DFT results

trigonal ZrW3S7Te (No. 156), at 1 GPa by GFN1-xTB (tight binding) (remark: doubtful: it relaxed to a cell whose proportions differ from the given one's by over 8%) => calculated energy gap 0.20 eV
gamma-Ti3O5, -3.6% uniaxial strain along [100], other dimensions held by r2SCAN => calculated energy gap 0.00 eV; vs experiment: unstrained Ti3O5 (C2/m): band gap 0.3 eV (single crystal, 295 K, onset of optical conductivity from polarized reflectivity)
ZrTaSTe3 (P3m1), +1.5% biaxial strain in the (0001) plane by HSE06+D3(BJ) => calculated energy gap 0.00 eV
tetragonal CuMo2Al3 (No. 123), -2% biaxial strain in the (001) plane by r²SCAN+D3(BJ)-ATM => calculated energy gap 0.00 eV